| crystal | space group | case | experiment | method | remark | result |
|---|---|---|---|---|---|---|
| TaMo | No. 65 | +0.8% (001) biaxial strain | - | DFT-PBEsol | - | atomic volume 16 Å^3/atom |
| ZrWCB | No. 160 | - | - | rSCAN | - | electronic density of states near the Fermi level (within about 0.2 eV) 0.382 states/eV per atom; mean carrier speed at the Fermi energy 4.735 10⁵ m/s |
| inverse spinel magnesium gallium oxide | No. 74 | - | - | MACE-MPA-0+D3(BJ) (machine-learned potential) | - | ΔHf -2.4 eV atom⁻¹ |
| ordered Al1.5Ga0.5O3 | No. 8 | - | - | DFT-PBE | - | atomic volume 10 Å^3/atom |
| barium monoselenide (BaSe) | No. 225 | keeping the BaTe lattice | - | SevenNet-0 (machine-learned potential) | - | second-order elastic constant C11 -2.26 GPa; second-order elastic constant C12 0.96 GPa; second-order elastic constant C44 -3.32 GPa |
| gamma-trisilicon tetranitride | No. 227 | - | - | DFT (r2SCAN) | doubtful | harmonic mean of the directional hole effective masses 0.753 m0 |
| chromium silicon tritelluride (CrSiTe3) | - | sheet, biaxially strained in plane by +2% | - | DFT-PBE | - | ionization energy 5.2 eV |
| SrZrN2 | P4/nmm | at 20 GPa | - | DFT-PBEsol | - | cell parameter a 3.868 angstrom; unit-cell parameter c 7.807 angstrom; calculated density 5.881 g cm⁻³; average distance from each atom to its closest neighbor 2.084 angstrom; average of the 5 shortest interatomic distances from the Zr site 2.058 angstrom |
| Li3In2Bi2 | No. 12 | - | - | DFT-PBEsol | - | electronic density of states near the Fermi level (within about 0.2 eV) 0.301 states/eV per atom |
| delta′-NbN | P63/mmc | +2% uniaxial strain along [0001] | unstrained NbN (P63/mmc): volume = 10.55 Å³/atom (diffraction) | optB88-vdW | - | atomic volume 11 Å^3/atom |
| Sr2MgWO6 | I4/m | -2% biaxial strain in the (001) plane | - | DFT-PBEsol | - | atomic volume 12 Å^3/atom |
| CaMn2PAs | No. 156 | at a pressure of 4 GPa | - | r2SCAN+rVV10 | - | net spin moment 0.0 μ_B/atom |
| Ge2N2O | Imm2 | - | - | PBEsol+D3(BJ) | - | electron effective mass m* 0.33 m0 |
| lanthanum dialuminide (LaAl2) | No. 227 | keeping the ScAl2 lattice | - | DFT (r2SCAN) | - | electronic density of states near the Fermi level (within about 0.2 eV) 0.509 states/eV per atom |
| Na3ScAs2 | No. 65 | - | - | PW91 | doubtful | electronic density of states near the Fermi level (within about 0.2 eV) 0.330 states/eV per atom |
| Fe2CoPd | No. 123 | - | - | RPBE | - | atomic volume 13 Å^3/atom |
| Zr3TaFe8 | R3m | - | - | DFT-PBE | - | largest atomic spin magnetic moment 1.850 μ_B |
| Zn2PbSn | No. 6 | +1% (001) biaxial strain | - | DFT-PBE | - | cell parameter a 4.198 angstrom; lattice parameter b 4.208 angstrom; unit-cell parameter c 5.613 angstrom; calculated density 8.182 g cm⁻³; average distance from each atom to its closest neighbor 2.781 angstrom; d_min(Sn–first shell) 2.960 angstrom |
| ordered Sn0.5Ge0.5S2 | - | sheet | - | DFT-PBE | - | ionization energy 6.5 eV |
| Sc3Ga5BAl3N12 | No. 157 | -1% (10-10) biaxial strain | - | DFT (r2SCAN) | - | atomic volume 11 Å^3/atom |
| titanium dihydride (TiH2) | No. 225 | keeping the ZrH2 lattice | - | DFT-PBE | - | aggregate Young's modulus Y (VRH) 11.85 GPa; isotropic Poisson ratio (VRH) 0.452 |
| HfMoS2Te2 | No. 156 | +1.6% equibiaxial strain in (0001), other strain components zero | - | DFT (LDA) | - | electronic density of states near the Fermi level (within about 0.2 eV) 0.386 states/eV per atom |
| La2NiIn5Ga5 | No. 119 | +1.6% equibiaxial strain in (001), other strain components zero | - | DFT-PBE | - | average distance from each atom to its closest neighbor 2.787 angstrom; d_min(Ni–first shell) 2.654 angstrom; longest center-to-vertex distance in the Ni coordination polyhedron 2.655 angstrom |
| CoIr2 | No. 164 | +3% (0001) biaxial strain | - | DFT-PBE | - | electronic density of states near the Fermi level (within about 0.2 eV) 1.220 states/eV per atom; mean carrier speed at the Fermi energy 4.129 10⁵ m/s; spin polarization P close to the Fermi level -20.98 %; largest atomic spin magnetic moment 1.579 μ_B; energy difference ΔE with respect to the unstrained lattice 46.30 meV/atom; ⟨σ∥⟩ (tension positive) 17.22 GPa |